## ordered In0.5Ga1.5O3 in Cm, neutral In-on-Ga antisite (In_Ga) (site 2 of 3), relative to the pure elements, supercell of 30 atoms
r2SCAN results
formation energy: 1.41 eV

## Bi5SbTe3Se6, sheet
PBEsol results
formation energy: -0.26 eV per atom

## In4P2AsSb in Cm, (010) surface, 6.6 Å film
PBE results
surface energy: 0.48 J/m²

## SnSi5C6 in Cm
PBE results
volume: 11.3 Å³ per atom

## BiBr3 (bismuth(III) bromide), Ti atom occupying a Bi lattice site (Ti_Bi) in a sheet, 12.5% Ti substitution
HSEsol results
ionization energy: 6.96 eV

## WSSe in P-3m1, isolated sheet, N = 2 layers
PBE+D3(BJ) results
remark: doubtful
ionization energy: 4.31 eV

## zinc-blende aluminium arsenide in F-43m, neutral Al-on-As antisite (Al_As), 32-atom simulation cell
PBE+D3(BJ) results
largest spin moment on one atom: 0.141 μB

## Ti4CN3 in Pmmm, Cl atom occupying a N lattice site (Cl_N) (site 2 of 2), 16.7% Cl substitution
PW91 results
density of states within about 0.4 eV of the Fermi level: 0.420 states/eV per atom

## MgBeO2 in P3m1, (11-20) slab, 4.5 Å slab
LDA results
ionization energy: 5.81 eV

## body-centered tetragonal zinc monoxide, N atom occupying an O lattice site (N_O), substitution level 1/16
r2SCAN results
remark: doubtful: it includes the strain energy of another functional's geometry
substitution energy: 4.70 eV

## NbTiC2 in R-3m, neutral vacancy on the Nb sublattice (V_Nb), relative to the pure elements, supercell of 28 atoms
PBEsol results
formation energy: 6.69 eV

## NiPdSi2 in P21/m, (010) slab, 6.8 Å slab
PBE results
work function: 4.62 eV

## Sn2Li5 in R-3m, (0001) slab, 13.2 Å slab
PBE+SOC results
remark: doubtful: it includes the strain energy of another functional's geometry
surface energy: 0.71 J/m²

## Na3Cl2Br in I4/mmm, neutral vacancy on the Na sublattice (V_Na) (next to 4 Br and 2 Cl), 30-atom simulation cell
r2SCAN results
computed widest gap near the Fermi level: 5.492 eV
computed gap between filled and empty levels: 0.000 eV

## Cr3MoB4 in Amm2, neutral vacancy on the Cr sublattice (V_Cr) (site 2 of 2), 24-atom simulation cell
LDA results
density of states within about 0.4 eV of the Fermi level: 0.556 states/eV per atom

## ordered Ga0.5Al0.5N in P3m1, neutral Al-on-Ga antisite (Al_Ga), 36-atom supercell at -2% (0001) epitaxial strain
PBE+D3 results
computed widest gap near the Fermi level: 3.047 eV
computed gap between filled and empty levels: 3.047 eV

## MnCdTe2 in Cmmm, Bi atom occupying a Te lattice site (Bi_Te) (next to 4 Cd and 2 Mn), substitution level 1/16
PBE results
remark: doubtful
net spin moment of the cell: 0.011 μB
largest spin moment on one atom: 4.282 μB

## ScInN2, (110) film, about 9 Å thick ({100} on the underlying cubic axes)
PBEsol results
ionization energy: 3.89 eV

## MoYSe3 in P3m1, isolated sheet, N = 2 layers
PBE+D3(BJ) results
cleavage energy: 0.52 J/m²

## NiAs-type SnCu in P63/mmc, (10-10) surface, 14.1 Å film
PBE results
remark: doubtful: it includes the strain energy of another functional's geometry
surface energy: 0.98 J/m²

## GaIn2YN4 in Cm, (010) slab, 7.1 Å slab
PBE results
ionization energy: 4.51 eV

## SrTe2O6 in Cmcm
r2SCAN results
electron effective mass: 1.16 electron masses

## Fe2P-type Pt2Ge
LDA results
formation energy: -0.37 eV per atom

## 2H-zinc monosulfide, (11-20) slab, 7.7 Å slab
PBE+D3(BJ) results
computed band gap: 2.67 eV
experimental value: bulk ZnS (2H, P63mc): band gap = 3.91 eV (2 K, gap at Gamma)

## wurtzite gallium mononitride in P63mc
PBE results
computed widest gap near the Fermi level: 1.712 eV
computed gap between filled and empty levels: 1.712 eV
experimental value: band gap = 3.42 eV (wurtzite)

## L10 PtCo in P4/mmm, (101) slab, 10.9 Å slab
PBE results
mean distance to the nearest neighbour: 2.597 Å
distance between the film's outermost nuclei: 8.725 Å
shortest distance between two atoms: 2.553 Å

## Al2InSc3Sb6 in P4mm, neutral Al-on-In antisite (Al_In), 48-atom simulation cell
PBE results
density of states within about 0.4 eV of the Fermi level: 0.433 states/eV per atom

## Sc2GeSiO7 in Cm
MACE-MPA-0 (machine-learned potential) results
shear modulus (Hill average): 59.84 GPa
Young's modulus (Hill average): 158.2 GPa
highest zone-centre vibration of the computed cell: 1013 cm⁻¹
Poisson's ratio (Hill average): 0.322
longitudinal speed of sound in a polycrystal: 7.852 km/s
transverse speed of sound in a polycrystal: 4.022 km/s

## In2Ni in I4/mcm
PBE results
formation energy: -0.11 eV per atom

## Sr2CuTeO6 (strontium copper tellurate) in I4/m
TPSS results
largest spin moment on one atom: 0.628 μB
experimental value: ordered moment = 0.69 μB (tetragonal double perovskite, powder, for Cu, 1.5 K, neutron diffraction)

## ordered Mg0.5Cd0.5Te in R3m, (11-20) slab, 9.3 Å slab
MACE-MPA-0 (machine-learned potential) results
surface energy: 0.23 J/m²

## RuAl, (110)-cut slab, thickness t ≈ 8 Å
PBE results
density of states within about 0.2 eV of the Fermi level: 0.863 states/eV per atom